TlDyCdCl6 in P-31c, No. 163 was studied in r2SCAN+rVV10, where its volume equals 30.2 Å³/atom.
RbTlCdCl6 in P312, No. 149 was studied in r2SCAN+rVV10, where its volume equals 31.2 Å³/atom.
Hf2TiC2 in Pmmn, No. 59 was studied in DFT (r2SCAN), where its volume equals 14.0 Å³/atom.
Within DFT (r2SCAN), MoFe3Ir12 in P4/mmm, No. 123 is found to have a volume of 14.0 Å³/atom.
Ru4ZnSi3 in P4/mmm, No. 123 was studied in DFT (r2SCAN), where its volume equals 12.5 Å³/atom.
CaYGa2 in Amm2, No. 38 was studied in DFT (r2SCAN), where its volume equals 24.9 Å³/atom.
Co4PdAl5 in P4/mmm, No. 123 was studied in DFT (r2SCAN), where its volume equals 12.0 Å³/atom.
Hf2Pd in Fd-3m, No. 227 was studied in DFT (r2SCAN), where its volume equals 19.9 Å³/atom. In experiments on Hf2Pd (I4/mmm), the volume is 19.48 Å³/atom (diffraction).